GaAl3O6 (R3), +1% uniaxial strain along [11-20] by HSE06@PBE → calculated Eg (direct) 6.609 eV [measured: GaAl3O6 (alloy, R-3c): band gap = 7.88 eV (film, XPS energy-loss onset)]
ordered In0.625Ga0.375Te (C2), +1.6% biaxial strain parallel to (100), zero out-of-plane strain by HSE06@PBE → calculated Eg (direct) 0.890 eV
Na2PtO6 (R-3) by HSE06 → calculated Eg (direct) 3.000 eV
ordered Mg0.5Cd0.5Cl2, freestanding sheet, +4% in-plane uniaxial strain perpendicular to the shortest lattice vector, other dimensions fixed by PBEsol → calculated Eg (direct) 4.203 eV
In4GaPSb4 (Cm) by r2SCAN (remark: doubtful: the gap is so narrow that the bands may be crossed or inverted) → calculated Eg (direct) 0.062 eV
hexagonal yttrium orthoaluminate (P63/mmc), under 4 GPa pressure by HSE06 → calculated Eg (direct) 5.852 eV
hexagonal boron nitride, +2% biaxial strain parallel to (0001), zero out-of-plane strain by GW (G0W0@PBE) → calculated Eg (direct) 4.873 eV [measured: BN (hexagonal (layered), P63/mmc): smallest direct gap = 6.42 eV (film, 300 K, photocurrent excitation spectroscopy)]
titanium dioxide (P3221) by GW (G0W0@PBE) → calculated Eg (direct) 5.702 eV [measured: TiO2 (anatase, I41/amd): smallest direct gap = 3.98 eV (experiment quoted from earlier work)]
Hg2Zn6S7Se (P3m1), (11-20)-plane biaxial strain: -2% by HSE06@PBE → calculated Eg (direct) 1.739 eV
Sn3S4Se2 (P-3m1), -0.75% biaxial strain in the (0001) plane by B3LYP → calculated Eg (direct) 2.268 eV
ScInGaAlO6 (R3), (0001)-plane biaxial strain: +3% by rev-vdW-DF2 → calculated Eg (direct) 2.726 eV
4H-GeC (P63mc) by GW (G0W0@PBEsol) → calculated Eg (direct) 4.168 eV